DFT results

Rb₂Sn₂S₃ (P2₁/c) by HSE → theoretical band gap 2.48 eV
YIrO4 (P21/c) by r²SCAN+DMFT at 600 K with no U on the anions, paramagnetic, from the conductivity under 0.5 eV (remark: as a metal, which may be false) → plasma energy from the DMFT conductivity integrated up to 0.5 eV 2.44 eV
Li₃Hf₂V₃O₁₀ (P1̄) by r²SCAN+U → elastic shear modulus 63 GPa, Young's modulus (Y) 155 GPa
Sc₄SiN₃ (P6₃/mmc) by r²SCAN → √⟨v_F²⟩ 6.30 10⁵ m/s, a-axis plasma energy ħω_p 3.96 eV, unscreened plasma frequency along b 3.96 eV, plasma frequency along the c axis 1.57 eV
Ba₃Pd₄Sb₄ (C2/m) by the bands' velocities (r²SCAN, with PBEsol's spin-orbit correction) → unscreened free-carrier plasma energy (r2SCAN meta-GGA, any SOC correction included) 2.87 eV
CuGeAsTe (Pmn2₁), temperature: 300 by HSE (remark: without scattering by electrons; metallic, and in good metals electrons carry most of the heat; the lattice part leaves out scattering by electrons, so may be too high) → maximum directional lattice thermal conductivity κ_lat at T = 300 K (BTE with HSE06 force constants) 10.66 W/mK, isotropic average of κl at 300 K in the absence of isotopic disorder (HSE06 Boltzmann transport calculation) 8.90 W/mK, lattice thermal conductivity along the a axis at 300 K from the Boltzmann transport equation with HSE06 10.66 W/mK, κph,b (300 K, HSE06 BTE) 7.67 W/mK, HSE06 lattice thermal conductivity κ_lat in the c direction at 300 K from the phonon Boltzmann equation 7.86 W/mK
PbTiO₄ (I4₁md) by r²SCAN with the gap of HSE06, with independent particles → max. principal optical refractive index extrapolated to zero photon energy 2.54, single-oscillator energy E0 6.1 eV
ZnBe₃Te₄ (P4̄3m) by Boltzmann equation in r²SCAN → off-diagonal share of the lattice thermal conductivity at 300 K from r2SCAN Boltzmann transport 0.72 %, lattice thermal conductivity anisotropy ratio κ_max/κ_min at 300 K (BTE, r2SCAN) 1.00, lattice thermal conductivity along the least conductive direction at 300 K (BTE, r2SCAN) 24.18 W/mK, mean fractional phonon linewidth at T = 300 K from r²SCAN Boltzmann transport calculations 0.46 %, r²SCAN-calculated mean κph at 300 K 24.18 W/mK
ordered Ta₀.₂₅Nb₀.₇₅VO₅ (Pm) by DD-r²SCANH with spin-orbit coupling → theoretical band gap 4.04 eV
NdBr2Cl (Pm) by the Bethe-Salpeter equation (on r²SCAN's bands, from G0W0's gap) (remark: 4f levels left out) → theoretical energy of the lowest optically active exciton (with Eg from G0W0) 5.56 eV
Ni2Ge3O8 (R-3m), temperature: 300 by r²SCAN+U → relative weight of four-phonon processes in the scattering of heat-conducting phonons at 300 K (r2SCAN+U Boltzmann transport) 2.6 %, mean free path at which the normalized cumulative κph reaches 0.5 at 300 K in r²SCAN+U BTE calculations 65.0 nm
baddeleyite (ZrO₂) by derived from AMSET without the carriers' screening of phonons (r²SCAN's bands fitted to HSE06's, with spin-orbit coupling), and from the phonons' Boltzmann equation (r²SCAN) → dimensionless figure of merit at 900 K, optimised over electron concentration, with the phonon thermal conductivity scaled from 300 K 0.098
CuSn₄S₈ (F4̄3m) by r²SCAN → polarization-dependent reflectance difference (633 nm) 0 points, imaginary part of the interband dielectric function averaged over 800–2500 nm 0.386, spectrally averaged (700–1350 nm) volume-normalised absorption of a small nanosphere in water 2.0 μm² per μm³, spectrally averaged (400–700 nm) volume-normalised absorption of a small nanosphere in water 5.4 μm² per μm³
Y₂CS (R3̄m) by HSE → volume 18.9 Å³/atom
Pd₇Se₄ (P2₁2₁2) by r²SCAN+rVV10 → volume 17.3 Å³/atom
HgZn₂Te₃ (Imm2), temperature: 300, mass of: Hg, mass: 65.4 by Boltzmann equation in r²SCAN, with Hg's mass set to 65.4 → relative coherence contribution to the lattice thermal conductivity at 300 K (BTE, r2SCAN, one element's mass changed) 2.39 %, four-phonon scattering fraction for heat-carrying modes at 300 K from the Boltzmann transport equation with r2SCAN and an altered atomic mass for one element 29.9 %, Λ50 at 300 K (phonon BTE, r2SCAN, mass of one element changed) 96.8 nm, BTE-calculated LTC along the a axis at 300 K using r2SCAN with one element assigned a different mass 3.95 W/mK, b-direction κph at 300 K from the Peierls–Boltzmann equation at the r²SCAN level, with one element assigned a different atomic mass 4.71 W/mK, c-axis lattice thermal conductivity at 300 K from the Boltzmann transport equation in r2SCAN with the atomic mass of one element altered 4.07 W/mK
V₃Si₂O₈ (Pc) by r²SCAN+U → mean free path at which the normalized cumulative κph reaches 0.5 at 300 K in r²SCAN+U BTE calculations 87.2 nm, relative weight of four-phonon processes in the scattering of heat-conducting phonons at 300 K (r2SCAN+U Boltzmann transport) 1.5 %
DyNi₂Ga (Pna2₁), spin-orbit: if heavy by r²SCAN → r2SCAN resistivity of a square wire of width 8 nm at 300 K, including any spin-orbit correction 84.5 μΩ-cm
BaZnCl4 (Pnna) by r²SCAN's bands fitted to HSE06's (with spin-orbit coupling) → band gap used in the calculation (HSE06 with spin-orbit coupling) 6.24 eV
CsSb₂S₄ (P1̄) by HSE → theoretical band gap 1.92 eV; vs experimental value: band gap = 2.05 eV (experimental gap quoted from McCarthy and Kanatzidis)
Y₂SeO₆ (P2₁2₁2₁) by r²SCAN → crystallographic density Dx 5.29 g/cm^3, energy relative to competing phases 29 meV per atom, crystal binding energy relative to isolated atoms 5.62 eV per atom
Sb₅S₈ (F4̄3m) by r²SCAN+rVV10 → theoretical band gap 0.00 eV
SmZn₂ (Imma) by r²SCAN → relative width of the superconducting gap distribution on the Fermi surface (r2SCAN functional) 32 %, ξ0 (clean limit, r2SCAN) 104 nm, intrinsic London penetration depth calculated with r²SCAN 66 nm, λep⟨(ħω)²⟩ with the r²SCAN functional 108 meV², logarithmic average phonon frequency ω_log in r2SCAN 10.4 meV
Pd2AsSe (P21/c) by r²SCAN+rVV10 → elastic shear modulus 25 GPa, Young's modulus (Y) 71 GPa